- Cu2AuSn [Pmmn], (101) surface: PBEsol surface energy 0.96 J/m2
- Y$_{2}$TiN$_{2}$ [No. 5]: r2SCAN ΔH$_{f}$ -1.56 eV per atom
- Sc$_{4}$FePd$_{3}$Sb$_{4}$ [No. 215]: r²SCAN+rVV10 ρ 6.95 g/cm3, decomposition energy (negative if stable) 67 meV atom⁻¹, cohesive energy per atom 4.83 eV per atom, total DOS at the Fermi energy 0.15 per eV per atom
- GeAs$_{2}$S$_{5}$ [No. 9], spin-unpolarized: r²SCAN+rVV10 ΔH$_{f}$ -0.21 eV per atom
- Er3CoBr3 [I4132], no spin: r²SCAN+rVV10 ΔH$_{f}$ -1.30 eV per atom
- Ti$_{2}$GaSi [No. 127]: r2SCAN ρ 5.21 g/cm3, decomposition energy (negative if stable) 13 meV atom⁻¹, cohesive energy per atom 4.89 eV per atom, total DOS at the Fermi energy 0.58 per eV per atom
- TaPt3 [Pm-3m]: r2SCAN mean atomic volume 15.7 Å3/atom; vs observed: TaPt3 (Pmmn): volume = 15.39 Å³/atom (diffraction)
- As$_{16}$O$_{41}$ [No. 5]: HSE06 calculated smallest valence-to-conduction band separation at the same k-point 3.10 eV, calculated energy gap including spin-orbit interaction 3.07 eV
- CsFe2P4 [Fddd]: r2SCAN mean atomic volume 19.1 Å3/atom
- Sc$_{4}$Si$_{3}$ [No. 26]: r2SCAN (remark: the magnetic order is undecided) largest atomic magnetic moment 0.21 μ_B, magnetization 0.09 T, magnitude of the spin polarization at the Fermi level 21 %, energy change from FM to the most stable non-FM ordering 2 meV per magnetic atom
- tantalum monofluoride [No. 166]: r2SCAN magnetization M 0.00 μ_B/atom
- ZrTaCo$_{2}$(001) surface [No. 11], spin-unpolarized: PBEsol surface energy 2.00 J/m2